Simulation summary

GGA-PBEsol gives marcasite-type CrSb2 (remark: not the ground state) a calculated band gap E_g of 0.0 eV. Experiment gives it a band gap of 0.07 eV (marcasite). GGA-PBEsol predicts that Te2GeO6(010) surface (P21/c) (10.3 Å film) has an E_vac − E_CBM of 4.3 eV. SevenNet-0 (machine-learned potential) gives Al2GaInP4(11-20) surface (P3m1) (9.8 Å film) an E_surf of 0.6 J m⁻². GGA-PBEsol predicts that orthorhombic PdSe2(100) surface (12.6 Å film) (remark: doubtful: it includes the strain energy of another functional's geometry) has an E_surf of 0.5 J m⁻².